crystal, symmetry, theory, remark, energy of formation [eV/atom], experimental value
CsCl-type CsI, Pm-3m, revPBE, -, -1.51, formation enthalpy = -347 kJ/mol (CsCl type)
Tl4Nb2S11, P-1, optB86b-vdW, -, -0.60, -
sphalerite-type CdSe, -, RPBE, -, -0.63, "CdSe (α, P63mc): formation enthalpy = -0.7374 eV/atom (298.15 K, third law evaluation, transpiration vapour pressure)"
Sc5Si3, P6_3/mcm, BEEF-vdW, -, -0.75, formation enthalpy = -0.9316 eV/atom (solute-solvent drop calorimetry at 1473 K)
rock-salt CaS, Fm-3m, "BEEF-vdW, with its ensemble's spread", -, -2.25, formation enthalpy = -482 kJ/mol (cubic)
A15 V3Si, Pm-3n, SCAN, -, -0.48, formation enthalpy = -154.9 kJ/mol (cubic)
kotoite-type Ni3(BO3)2, -, PBEsol, -, -1.44, -
marcasite-type RuP2, -, PBEsol, -, -0.70, -
chalcopyrite CuInSe2, I-42d, PBEsol, -, -0.41, formation enthalpy = -200 kJ/mol
columbite-(Mn) (MnNb2O6), -, RPBE, -, -2.29, -
Li2In2SiSe6, Cc, PBEsol, -, -0.73, -
monoclinic GeP, C2/m, HSE06, it relaxed far from the starting structure, -0.03, formation enthalpy = -21 kJ/mol (298.15 K)
BaV6O11, P6_3/mmc, SCAN, -, -2.82, -
Cd12Ge17B8O58, P-4, optB86b-vdW, -, -1.83, -
cubic Laves phase ScCo2, -, BLYP, -, -0.40, "formation enthalpy = -97.5 kJ/mol (give or take 0.022, by direct synthesis calorimetry)"
zhangpeishanite (BaClF), -, r2SCAN+D3, -, -3.70, -
orthorhombic LaScO3, Pnma, rVV10, -, -3.76, -
rhombohedral perovskite LaAlO3, -, vdW-DF-cx, -, -3.50, formation enthalpy = -3588 kJ/mol for La2Al2O6 (298 K)
HoPO4, I4_1/amd, vdW-DF2, -, -3.19, "formation enthalpy = -1972 kJ/mol (powder, 298.15 K, oxide-melt solution calorimetry)"
Na2O2, P-62m, revPBE+D3, -, -1.15, formation enthalpy = -510.9 kJ/mol (298 K)
L21 Ni2HfGa, -, B3LYP, -, -0.55, -
beta-PbO2, P4_2/mnm, r²SCAN, -, -0.95, "formation enthalpy = -277.4 kJ/mol (plattnerite, 298.15 K)"
K2ReH9, P-62m, HSE06+D3, -, -0.32, -
cubic Laves phase LuAl2, Fd-3m, r²SCAN, -, -0.54, -